DFT-LDA predicts that orthorhombic TiMo intermetallic (Cmmm, orthorhombic) (remark: doubtful: it includes the strain energy of another functional's geometry) has a ΔHf of -0.09 eV/atom.

GGA-PBEsol predicts that a 2D sheet of zirconium tin selenide (ZrSnSe4) has a density of electronic states g(E) within roughly 0.2 eV on either side of the Fermi level of 0.216 states/eV per atom.

PW91 gives CsCl-type MgAg (+3% isotropic strain within the (001) plane) a density of electronic states g(E) within roughly 0.2 eV on either side of the Fermi level of 0.293 states/eV per atom, an avg. Fermi velocity vF of 12.48 10⁵ m/s, a strain energy of 7.508 meV/atom and a direction-averaged in-plane stress σip (positive for tension) of 2.293 GPa.

GGA-PBE predicts that tetragonal tantalum zirconium carbide (TaZrC2) (P4/nmm, tetragonal) has a calculated band gap of 0.00 eV.

DFT-LDA predicts that hexagonal IrPd3 intermetallic (P-6m2, hexagonal) (under 4 GPa pressure) has a lattice constant a of 2.697 Å, a lattice constant c of 17.70 Å, a calculated density of 15.24 g cm⁻³, an average nearest-neighbor distance of 2.690 Å, a shortest Pd–X distance (X in the first shell) of 2.683 Å and a longest Pd bond length in the first coordination shell of 2.722 Å.

GGA-PBEsol predicts that tetragonal NbSiBi (P4/nmm, tetragonal) has a density of electronic states g(E) within roughly 0.2 eV on either side of the Fermi level of 0.283 states/eV per atom, a modulus of rigidity (Hill average) of 88.52 GPa, an E_Hill of 215.3 GPa, a C11 of 225.6 GPa, a C12 of 92.18 GPa and a C13 of 78.28 GPa.

GGA-PBE predicts that Al4P3As (Amm2) (+1% biaxial strain in the (001) plane) (remark: doubtful) has a me* of 0.31 mₑ.

GGA-PBE gives rhombohedral scandium gallium oxide (ScGa3O6) (R-3, rhombohedral) (lattice fixed to that of ScIn3O6) a calculated band gap of 2.03 eV.

GGA-PBE gives fluorite-type magnesium dihydride a density of electronic states g(E) within roughly 0.2 eV on either side of the Fermi level of 0.075 states/eV per atom and a ΔE relative to the rutile structure of 110.9 meV/atom.

GGA-PBE gives rhombohedral ordered Ga1.5Al0.5O3 (R3, rhombohedral) (+2% isotropic strain within the (0001) plane) a volume of 10.0 Å3/atom.

GGA-PBE predicts that orthorhombic HfO2 (hafnium(IV) oxide) (Pnma, orthorhombic) has a static k value of 6.7. Experimentally, HfO2 (phase not stated) has a static permittivity of 21 (approximate value).

PBE+D3(BJ) predicts that trigonal ordered AlSe0.75S0.25 (P3m1, trigonal) has a volume of 23.7 Å3/atom.

Tersoff (force field) predicts that orthorhombic ordered Si0.5Ge0.5 (Pmma, orthorhombic) (-1% isotropic strain within the (100) plane) has a lowest zone-center optical phonon frequency (negative if imaginary) of 180.0 1/cm.

PET-MAD-S 1.6 (machine-learned potential) predicts that orthorhombic RuCS (Pmn21, orthorhombic) (-2.4% isotropic strain within the (100) plane) has a strain energy of 25.21 meV/atom and a direction-averaged in-plane stress σip (positive for tension) of -15.08 GPa.

GGA-PBEsol gives La2VMnS6 (Fm-3m) (remark: not the ground state) a net spin moment of 0.51 μB/atom.

r2SCAN meta-GGA gives Cs2PdCl4 (P4/mmm) a volume of 37.5 Å3/atom. In experiments on it, the volume is 36.76 Å³/atom (diffraction).